Simulation summary

With PET-OMat-S (machine-learned potential), we obtain for BaCaIrZn6 (P3m1, No. 156) (remark: doubtful: it relaxed to a cell whose proportions differ from the given one's by over 8%) a volume per atom of 20.6 Å³ per atom.

With vdW-DF-C09, we obtain for PbHg2ZnTe4 (I-4, No. 82) a volume per atom of 34.9 Å³ per atom.

Calculations on GaIn5As3Sb3 (Pmm2, No. 25) with SevenNet-l3i5 (machine-learned potential) yield a volume per atom of 31.8 Å³ per atom.

Calculations on VPbO2 (R-3m) with DFT-PBEsol yield a volume per atom of 14.2 Å³ per atom.

With PET-OMat-S (machine-learned potential), we obtain for andalusite (Al2SiO5) (at 8 GPa) a volume per atom of 10.5 Å³ per atom. In the lab, Al2SiO5 (Pnnm) at ambient pressure shows a volume of 10.71 Å³/atom (295 K, diffraction).

With DFT-PBEsol, we obtain for Ta2Nb5 (I4/mmm, No. 139) a volume per atom of 17.5 Å³ per atom.

With rev-vdW-DF2, we obtain for VSn2PtS8 (P2/m, No. 10) a volume per atom of 20.5 Å³ per atom.

With BLYP+D3(BJ), we obtain for Mg2SnS4 (I-42m, No. 121) a volume per atom of 23.9 Å³ per atom.

With MACE-MPA-0 (machine-learned potential), we obtain for lanthanum manganese oxide (P4/mbm, No. 127) a volume per atom of 12.5 Å³ per atom. Experiment gives LaMnO3 (Pnma) a volume of 12.24 Å³/atom (298 K, diffraction).

With DFT-r2SCAN, we obtain for NaCu2LaSb2 (P-3m1) a volume per atom of 24.1 Å³ per atom.

With DFT-PBEsol, we obtain for La4Au3Ga (Pmm2, No. 25) a volume per atom of 26.6 Å³ per atom.

Calculations on HfCoSi (Pnma) (-2.4% biaxial strain in the (001) plane) with DFT-r2SCAN yield a volume per atom of 13.8 Å³ per atom.